{"compound": "ordered MgSe0.75S0.25", "space_group": "R3m", "method": "GGA-PBEsol", "mean atomic volume [Å3/atom]": 31.7}
{"compound": "Ru6Pt", "space_group": "C2/m", "method": "PET-OMAD-S (machine-learned potential)", "mean atomic volume [Å3/atom]": 13.6}
{"compound": "PtCoO2", "space_group": "R-3m", "method": "GGA-PBEsol", "mean atomic volume [Å3/atom]": 10.1}
{"compound": "Pt6Ga8Ge", "space_group": "R-3", "method": "GGA-PBEsol", "mean atomic volume [Å3/atom]": 16.4}
{"compound": "InGaAl10Sb2As10", "space_group": "Fmm2", "method": "r²SCAN", "mean atomic volume [Å3/atom]": 24.3}
{"compound": "Sc3AlO", "space_group": "Pmmm", "method": "GGA-PBEsol", "mean atomic volume [Å3/atom]": 16.7}
{"compound": "Cu3Au3In2", "space_group": "Pmmm", "method": "r²SCAN", "mean atomic volume [Å3/atom]": 16.2}
{"compound": "ScAlTaNbO8", "space_group": "Cm", "method": "SevenNet-l3i5+D3(BJ) (machine-learned potential)", "mean atomic volume [Å3/atom]": 13.0}
{"compound": "galena (PbS)", "method": "r2SCAN+rVV10", "mean atomic volume [Å3/atom]": 26.2, "measured": "volume 26.15 Å³/atom (diffraction)"}
{"compound": "ordered Ba5As0.5P2.5", "space_group": "Amm2", "method": "GGA-PBEsol", "mean atomic volume [Å3/atom]": 34.7}
{"compound": "ScVO4", "space_group": "Cmcm", "method": "r²SCAN", "mean atomic volume [Å3/atom]": 13.1, "measured": "ScVO4 (I41/amd): volume 11.72 Å³/atom (diffraction)"}
{"compound": "Sn3SiGe4C8", "space_group": "Fmm2", "method": "GGA-PBEsol", "mean atomic volume [Å3/atom]": 13.1}
{"compound": "ScAuAgGa", "space_group": "F-43m", "method": "PET-OMAD-S (machine-learned potential)", "mean atomic volume [Å3/atom]": 17.1}
{"compound": "Au12In3Sb", "space_group": "Fmm2", "method": "r²SCAN", "mean atomic volume [Å3/atom]": 18.7}
{"compound": "Ba2Y2TeSe3H2", "space_group": "Fmmm", "method": "r²SCAN", "mean atomic volume [Å3/atom]": 27.8}
{"compound": "ordered Mg2.5Cd0.5Ga", "space_group": "Amm2", "method": "r²SCAN", "mean atomic volume [Å3/atom]": 20.3}
{"compound": "CaSn4O9", "space_group": "C2", "method": "HSE06", "mean atomic volume [Å3/atom]": 15.1}
{"compound": "Sr2AgSbO6", "space_group": "I4/m", "method": "LAK", "mean atomic volume [Å3/atom]": 13.8}
{"compound": "Ti7Ni6", "space_group": "R-3m", "method": "SevenNet-l3i5 (machine-learned potential)", "mean atomic volume [Å3/atom]": 13.6}
{"compound": "BaPd2P4", "space_group": "I4/mmm", "method": "PET-OMat-S (machine-learned potential)", "mean atomic volume [Å3/atom]": 20.2}
{"compound": "LiBeAs", "space_group": "P63mc", "method": "MACE-MPA-0 (machine-learned potential)", "mean atomic volume [Å3/atom]": 13.9, "measured": "LiBeAs (P4/nmm): volume 14.57 Å³/atom (diffraction)"}
{"compound": "Ag3Cd2BiO6", "space_group": "C2/m", "method": "r²SCAN", "mean atomic volume [Å3/atom]": 15.7}
{"compound": "SbNSe", "space_group": "P21/c", "method": "rev-vdW-DF2", "mean atomic volume [Å3/atom]": 31.1}
{"compound": "Sr6TeSe2I6", "space_group": "C2/m", "method": "r2SCAN+D3(BJ)", "mean atomic volume [Å3/atom]": 39.9}